First-principles data

compound	symmetry	case	method	result	lab value
Ba₂BiSbO₆	Fm3̄m, No. 225	+1% uniaxial strain parallel to [111]	PBE	lattice parameter a 8.684 Å; ρ 7.115 g cm⁻³; average nearest-neighbor distance ⟨dNN⟩ 2.260 Å; minimum distance from Sb to its nearest neighbors 2.023 Å; distance from antimony to the furthest atom in its first coordination sphere 2.023 Å; ⟨ε⊥⟩ -0.328 %	unstrained Ba2BiSbO6 (Fm-3m): a = 8.579 Å (diffraction)
Cd₃S₂Se	P3m1, No. 156	+2% uniaxial strain parallel to [0001]	PBEsol	lattice parameter a 4.157 Å; lattice constant c 20.93 Å; ρ 5.094 g cm⁻³; average nearest-neighbor distance ⟨dNN⟩ 2.559 Å; minimum distance from Se to its nearest neighbors 2.613 Å; distance from selenium to the furthest atom in its first coordination sphere 2.650 Å	-